HSE06 hybrid DFT predicts that Rb3La2AuS4 in R-3m has a calculated electronic band gap of 2.7 eV. HSE06 hybrid DFT predicts that SrZn2N2 in P63/mmc has a calculated electronic band gap of 1.4 eV. As measured, SrZn2N2 (P-3m1) has a band gap of 1.6 eV (powder).